ordered LiAl0.5Ga0.5Se2 in I-4
functional: PBEsol+SOC
effective mass of electrons: 0.25 m0

ordered Mo0.5W0.5Ir3Ge4 in R3, P = 12 GPa
functional: LDA
N(E) within ~0.4 eV of EF: 0.511 states/eV per atom

La2Rh4NiAs3 in P-4m2
functional: PBEsol
N(E) within ~0.2 eV of EF: 0.800 states/eV per atom

Pb6STe5 in C2/m
functional: PBEsol
cell parameter a: 23.27 angstrom
cell length b: 4.484 angstrom
c lattice constant: 7.762 angstrom
mass per unit volume: 8.323 g/cc
average distance from each atom to its closest neighbor: 3.118 angstrom
lattice angle β of the conventional cell: 109.5 °

V2CrC2 in Cmc21
functional: PBEsol
N(E) within ~0.2 eV of EF: 0.660 states/eV per atom

Ca2GdIr in Cmcm
functional: PBEsol
mass per unit volume: 6.290 g/cc
average distance from each atom to its closest neighbor: 2.837 angstrom
cell parameter a: 3.922 angstrom
cell length b: 12.42 angstrom
c lattice constant: 9.317 angstrom
⟨d⟩ from the Gd site to its 2 NNs: 2.674 angstrom

LuNiGa5 in P4/mmm, +4.5% (001) biaxial strain
functional: PET-MAD-S 1.6 (machine-learned potential)
volume: 17.5 Å^3/atom

Mo3PtS7Te in Pm, +2.4% [100] uniaxial strain
functional: rev-vdW-DF2
remark: doubtful: the average over energy may be far from the value at the Fermi level itself, and can even change the other way
N(E) within ~0.4 eV of EF: 0.180 states/eV per atom

1T-hafnium diselenide, under uniaxial strain of +4.5% in the [1-100] direction, other dimensions fixed
functional: B1WC
calculated Eg (direct): 2.043 eV
lab value: unstrained HfSe2 (1T, P-3m1): smallest direct gap = 2.02 eV (reflectivity)

Sr8TiRuO12 in R-3
functional: PBEsol
calculated band gap: 0.18 eV

TaCrIr6 in P4/mmm
functional: WC
N(E) within ~0.2 eV of EF: 0.676 states/eV per atom
spin polarisation in the vicinity of the Fermi level: 38.43 %
maximum site-projected spin moment: 1.649 Bohr magnetons

WSnS4 in Cm
functional: r²SCAN+rVV10
N(E) within ~0.2 eV of EF: 0.267 states/eV per atom

MnPd5 in Amm2, -1.5% uniaxial strain along [100]
functional: PBEsol
volume: 14.4 Å^3/atom

Pd3Al in Pm-3m
functional: EAM (force field)
longitudinal sound velocity vl (polycrystalline): 4.713 km s⁻¹
shear sound speed (polycrystalline): 2.137 km s⁻¹
θD^el: 289.8 K

C12H20CoN2O12 in C2/m, P = 0.5 GPa
functional: PBEsol+DMFT
max. long-lived d moment (PM state): 2.874 Bohr magnetons
largest unscreened (instantaneous) d-shell local moment: 2.895 Bohr magnetons

BaLuTe2H in P4/mmm, on the lattice of BaLuTe2F
functional: PET-MAD-S 1.6 (machine-learned potential)
polycrystalline shear modulus in the Voigt-Reuss-Hill approximation: 27.97 GPa
Young's modulus E in the Hill approximation: 67.75 GPa
elastic stiffness constant C11: 100.4 GPa
elastic stiffness constant C12: 23.95 GPa
elastic stiffness constant C13: 7.72 GPa
elastic stiffness constant C33: 77.95 GPa

GdHgGa in P63/mmc, -1% [1-100] uniaxial strain
functional: PBEsol
calculated band gap: 0.00 eV

GeSn2S4Se2 in C2/m
functional: r²SCAN+D3(BJ)
volume: 23.1 Å^3/atom

C6Cl2N2S4 in P21/c
functional: rVV10
calculated band gap: 0.74 eV

TaZnAl2 in I-4m2
functional: r²SCAN
volume: 15.5 Å^3/atom

PtPdGe2Si2 in R-3m
functional: LDA
calculated band gap: 0.00 eV

Y4BiSbS4 in P4/mmm
functional: PBEsol
calculated band gap: 0.00 eV

Fe2NiB3 in R32, in the unit cell of Fe2RuB3
functional: HISS
N(E) within ~0.2 eV of EF: 0.290 states/eV per atom
spin polarisation in the vicinity of the Fermi level: -17.01 %
maximum site-projected spin moment: 2.274 Bohr magnetons

USbBi in P4/nmm, ε_biax = +3.6% in the (001) plane, all other strains zero
functional: PBEsol
net magnetic moment μ: 0.00 Bohr magnetons per atom